Calculated properties

* Mg₅ZnO₆ (P6̄m2, #187): PBE+rVV10L hole effective mass (harmonic mean over directions) 2.790 m_0
* RbVMnO₆ (Imma, #74), (100) plane strained biaxially by +2.25%: r2SCAN density of states N(E) averaged over approximately E_F ± 0.4 eV 0.463 states/eV per atom, DOS spin polarization near E_F 92.65 %, largest local spin magnetic moment μ_spin 1.514 Bohr magnetons
* Li2CoTiO4 (P-1): rigid-ion Morse (force field) cell volume per atom 9.1 Å³/atom
* ZrTi₂TaVN₅ (Imm2, #44), uniaxial ε_[001] = -4.5%, ε_⊥ = 0: LDA density of states N(E) averaged over approximately E_F ± 0.2 eV 0.559 states/eV per atom, largest local spin magnetic moment μ_spin 0.000 Bohr magnetons
* CaAl2Si2-type BaMg₂As₂: PBE formation enthalpy -0.96 eV per atom
* cubic WO₃, -1% uniaxial deformation along [110]: PET-OMAD-S (machine-learned potential) strain energy per atom 0.960 meV/atom, uniaxial stress (+ tensile, − compressive) -2.203 GPa
* TiNiAl₂ (Pmc2₁, #26), (100) plane strained biaxially by +2%: PBEsol out-of-plane strain normal to (100) -1.456 %
* zinc-blende SiGe (F-43m): PBEsol (remark: without LO-TO splitting) top zone-centre optical mode 407 cm-1 [experimental value: Si0.5Ge0.5 (diamond-type random alloy, Fd-3m): highest zone-centre phonon = 490 cm⁻¹ (film, 300 K, Raman scattering)]
* PbSiP2 (R3m): rVV10 formation enthalpy 0.07 eV per atom
* Ge₂As₂Te₅ (P3̄m1, #164), +1.5% uniaxial deformation along [112̄0]: GLLB-SC (remark: doubtful: the k-points may have missed a band edge, or a crossing of bands) calculated band gap E_g 0.51 eV
* ordered MoSe₀.₇₅Te₁.₂₅ (Pm, #6), (001) plane strained biaxially by -1%: PBE+D2 hole effective mass (harmonic mean over directions) 1.498 m_0
* Nb₂Ir₃Co₃ (P4̄m2, #115): PBEsol formation enthalpy -0.42 eV per atom